First-principles data

## SrTaB4 (space group P6/mmm)
r2SCAN meta-GGA results
volume: 11.1 Å³ per atom

## Cd2ZnSSe2 (space group Cmc21), +2.4% strain applied along the [100] axis
HSE06 hybrid DFT results
lattice constant a: 12.90 Å
lattice constant b: 7.145 Å
lattice constant c: 6.729 Å
density: 5.141 g/cm³
mean distance to the nearest neighbour: 2.469 Å
shortest distance from Se to its first shell of neighbours: 2.487 Å

## Ag2NiAu (space group P4/mmm)
HSE06 hybrid DFT results
remark: doubtful: the average over energy may be far from the value at the Fermi level itself, and can even change the other way
density of states within about 0.2 eV of the Fermi level: 0.390 states/eV per atom

## orthorhombic lanthanum titanium trioxide (space group Pnma), +1.6% strain applied along the [001] axis
DFT (PBEsol) results
volume: 12.1 Å³ per atom
experimental value: unstrained LaTiO3 (Pnma): volume = 12.52 Å³/atom (diffraction)

## MgRh4ZnGa2 (space group P4/mmm), P4/mmm ordered phase, 100% dissimilar pairs
r2SCAN meta-GGA results
calculated band gap: 0.00 eV

## C11H8BrN3O (space group P-1)
HSE06+D3 results
calculated smallest direct gap: 3.317 eV

## CaCuO2 (space group Cmmm), -1.5% isotropic strain within the (010) plane
HISS results
volume: 11.3 Å³ per atom

## HfTaNbWC4 (space group Cm), -1.5% strain applied along the [001] axis
SCAN+rVV10 results
calculated band gap: 0.00 eV